Computed values

[r²SCAN+D3(BJ)] beta-gallium(II) sulfide (P63/mmc, no. 194): V/N = 21.6 A^3/atom [expt.: volume 21.57 Å³/atom (diffraction)]